compound & space group & system & method & remark & result & expt. \\
\hline
Pd$_3$O$_4$ & Cmmm & - & HSE06 & - & formation energy from the elements 0.0 eV atom⁻¹ & - \\
CdO & F-43m & - & SCAN & - & mean atomic volume 16 Å³ per atom & CdO (Fm-3m): volume 12.95 Å³/atom (diffraction) \\
Ta2MoCO2 & #6 & - & GGA-PBEsol & - & formation energy from the elements -1.1 eV atom⁻¹ & - \\
ZnS & P4$_2$/mnm & - & GGA-PBEsol & without LO-TO splitting & top zone-centre optical mode 351 cm^-1 & ZnS (F-43m): highest zone-centre phonon 277 cm⁻¹ (Raman scattering at room temperature) \\
Hf3SSe2Te3 & P3m1 & -3% biaxial strain in the (0001) plane & r²SCAN+D3(BJ) & - & strain perpendicular to the (0001) plane 1.502 % & - \\
NbRh$_3$Ge$_2$ & P4/mmm & - & r²SCAN & - & lowest zone-center optical phonon frequency (negative if imaginary) 74.61 cm^-1 & - \\
HfZrCB & P4/mmm & - & LDA & - & C$_{13}$ 94.46 GPa; C$_{33}$ 459.8 GPa; C$_{44}$ 115.8 GPa; Voigt-Reuss-Hill Poisson ratio ν$_{VRH}$ 0.238; v$_L$ (polycrystal) 6.538 km s⁻¹; shear sound speed (polycrystalline) 3.833 km s⁻¹ & - \\
MgGa2SiN4 & I-42m & -1.5% biaxial strain in the (001) plane & r²SCAN & - & mean atomic volume 11 Å³ per atom & - \\
hcp Ag & P63/mmc & +1.5% shear strain between [11-20] and [0001] & GGA-PBEsol & without LO-TO splitting & top zone-centre optical mode 173 cm^-1 & - \\
defect chalcopyrite MnGa$_2$S$_4$ & - & under biaxial strain of +3% in the (001) plane, other dimensions fixed & HSE06 & without LO-TO splitting & top zone-centre optical mode 348 cm^-1 & - \\
WNi$_3$ & Pm-3m & - & r²SCAN+SOC & - & net spin moment 0.5 μB per atom & - \\
ordered Zr$_{0.5}$Ti$_{0.5}$Zn$_2$ & F-43m & - & GGA-PBEsol & without LO-TO splitting & top zone-centre optical mode 301 cm^-1 & - \\
ordered RbAu$_3$Se$_{1.5}$S$_{0.5}$ & Cm & - & GGA-PBEsol & - & shear sound speed (polycrystalline) 0.913 km s⁻¹; Debye characteristic temperature from elastic data 100.4 K & - \\
La$_2$AsSe & R-3m & - & GGA-PBEsol & - & Debye characteristic temperature from elastic data 274.7 K & - \\
Ti & P6/mmm & +1.5% strain along the [0001] axis, no transverse cell relaxation & TASK & - & DOS within ~0.2 eV of E$_F$ 0.729 states/eV per atom; mean Fermi speed 2.451 10⁵ m/s & - \\
ZnTe & P6$_3$mc & at p = 4 GPa & GGA-PBEsol & - & lowest zone-center optical phonon frequency (negative if imaginary) 24.61 cm^-1 & - \\